Simulation summary

Formula, Space group, Case, Theory, Result, experiment
B1 yttrium nitride, -, -, GW (G₀W₀@LDA), calculated smallest direct gap 1.265 eV, "smallest direct gap = 1.45 eV (powder, optical absorption edge)"
K2Ag2SeTe, P4mm, +1% biaxial strain in the (001) plane, DFT-PBEsol, calculated smallest direct gap 0.537 eV, -
Ba2SiGeF12, C2/m, -, BLYP, volume 14.7 Å³/atom, -
Si3GeSn2, Imm2, [001] axis strained uniaxially by -0.8%, SCAN, volume 24.8 Å³/atom, -